Computed values

| Formula | Symmetry | Case | Theory | Calculated minimum direct band gap [eV] | expt. |
|---|---|---|---|---|---|
| gamma-N4Si3 | - | -0.8% biaxial strain in the (001) plane | HSE06@PBE | 4.724 | unstrained N4Si3 (cubic spinel, Fd-3m): band gap = 4.8 eV (powder, soft X-ray absorption and emission spectroscopy) |
| Cd4S3Se3Zn2 | P3m1 | +1.5% shear strain between [11-20] and [0001] | HSE06@PBE | 1.619 | - |
| Zr3HfO8 | I-42m | - | PBE0@PBE | 6.927 | - |
| ordered Sn0.1Si0.4Ge0.5 | I-4m2 | +1% uniaxial strain along [110] | HSE06 | 0.790 | - |
| SrIn2P2 | P63/mmc | - | HSE06@PBE | 1.013 | - |
| HfSiC2 | P3m1 | - | PBE0 | 2.351 | - |
| In3GaSe3S | P3m1 | - | HSE06 | 1.164 | - |
| Li3SbO4 | P-43m | - | GW (G0W0@PBE) | 6.564 | - |
| ordered LiCl0.75Br0.25 | C2/m | - | GW (G0W0@PBEsol) | 8.020 | - |
| ZrSnN2Cl2 | - | sheet | HSE06@PBE | 2.868 | - |
| hexagonal GaP | - | -0.5% uniaxial strain along [11-20] | HSE06@PBE | 2.172 | GaP (wurtzite, P63mc): band gap = 2.13 eV (nanostructure, 4 K) |
| Cd3Se2Te2Zn | Cmm2 | +1.5% uniaxial strain along [010] | B3LYP | 1.865 | - |